* Al3 As2 Ga1 P2 in Pm, +2.4% uniaxial deformation along [001]: GW (G₀W₀@PBE) computed VBM–CBM gap 1.85 eV
* Al2 As1 Ga4 P5 in Pmm2, -0.5% uniaxial deformation along [010]: r²SCAN computed VBM–CBM gap 1.70 eV
* B1 barium monoselenide, biaxially strained by +0.75% in the (001) plane: PBEsol computed VBM–CBM gap 1.77 eV [observed: unstrained BaSe (NaCl type, Fm-3m): band gap = 3.42 eV (single crystal, 2 K, indirect, X conduction band to Gamma valence band)]
* S1 Te1 W1 in R3m, ε_biax = +1% in the (0001) plane, all other strains zero: GW (G₀W₀@PBE) computed VBM–CBM gap 0.78 eV
* GeO2 in C2: LDA computed VBM–CBM gap 3.75 eV [observed: GeO2 (rutile, P42/mnm): band gap = 4.6 eV (single crystal, spectroscopic ellipsometry)]
* tin hafnium sulfide SnHfS4 in Cmmm: r²SCAN computed VBM–CBM gap 0.00 eV
* CeNiSn in P63/mmc, at 1.5 GPa: WC (remark: doubtful: the gap is so narrow that the bands may be crossed or inverted) computed VBM–CBM gap 0.06 eV
* titanium orthosilicate in Pnc2, biaxially strained by -3% in the (001) plane: LDA computed VBM–CBM gap 2.48 eV
* intermetallic Fe2CoPd in P4/mmm, -1.2% uniaxial deformation along [001]: PBEsol computed VBM–CBM gap 0.00 eV
* indium gallium aluminum sulfide InGa2AlS6 in R3: GW (G₀W₀@PBE) computed VBM–CBM gap 2.10 eV
* lanthanum lead carbide La5Pb3C in P6_3/mcm: LDA computed VBM–CBM gap 0.00 eV
* chromium(III) oxide chloride, sheet: HSE06 computed VBM–CBM gap 3.43 eV
* indium(II) sulfide in P6_3/mmc, initial space group P63/mmc: GW (G₀W₀@PBE) computed VBM–CBM gap 1.52 eV [observed: InS (β, orthorhombic, Pnnm): band gap = 2.07 eV (indirect)]
* Sb4 Se3 Te3, sheet, -1.5% in-plane biaxial strain: HSE06@PBE computed VBM–CBM gap 0.57 eV
* cadmium mercury selenide Cd3HgSe4 in Pm: PBE (remark: doubtful: the gap is so narrow that the bands may be crossed or inverted) computed VBM–CBM gap 0.10 eV
* lead zirconate titanate 50/50 in P4mm: mBJ computed VBM–CBM gap 2.42 eV
* spinel disodium molybdate, -0.5% uniaxial deformation along [001]: PBEsol computed VBM–CBM gap 4.45 eV [observed: unstrained Na2MoO4 (Fd-3m): optical gap = 4.57 eV (absorption edge from [F(R)hv]^2 plot, UV-Vis diffuse reflectance)]
* L12 Ag3Au in Pm-3m: AM05 computed VBM–CBM gap 0.00 eV
* tungsten molybdenum oxide WMo3O12, sheet, -1% in-plane biaxial strain: r²SCAN computed VBM–CBM gap 1.65 eV
* B2 CoGa in Pm-3m, -1.5% biaxial strain in the (001) plane: r²SCAN computed VBM–CBM gap 0.00 eV
* nickel monosilicide in Pm-3m, using the NiGa cell parameters: PBE+SOC computed VBM–CBM gap 0.00 eV [observed: unstrained NiSi (Pnma): band gap = 0 eV (a metal, no gap)]
* Hf1 O8 Si2 Zr1 in P2: r²SCAN computed VBM–CBM gap 3.84 eV
* MgHgCl4 in P-4m2: LDA+SOC computed VBM–CBM gap 2.14 eV
* Janus SnSSe in P3m1, +1% biaxial strain in the (0001) plane, other dimensions held: PBE+D3(BJ)+SOC computed VBM–CBM gap 0.67 eV [observed: SnSSe (alloy, P-3m1): band gap = 1.59 eV (nanostructure, diffuse reflectance)]